PBEsol+DMFT at 600 K predicts that Tl2Mn3Br8 (#166) has a magnetic-ion share of the DOS at whichever edge of that gap has the smaller share of 1 %.

r²SCAN predicts that KSiBO4 (P63) has a crystal density of 2.89 g/cm3 and an E_coh of 6.01 eV/atom.

r²SCAN+U gives FeReO5 (C2/c) a crystal density of 4.85 g/cm3.

HSE predicts that AgCoCrS3 (P3m1) has an Eg (HSE06) of 1.73 eV.

r²SCANh gives SrCuO2 (Cmcm) an Eg (r2SCANh) of 2.65 eV and a r²SCANh direct–fundamental gap difference of 0.02 eV. Measurements on it find a band gap of 1.42 eV (single crystal, 300 K, polarized absorption).

r²SCAN predicts that ScNiZn (#63) has a V/N of 15.3 Å³ per atom.

r²SCAN gives BaNi(CO3)2 (#167) a crystal density of 4.30 g/cm3 and an E_coh of 5.79 eV/atom.

r²SCANh predicts that CaCdSe2 (R-3m) has a V/N of 24.5 Å³ per atom.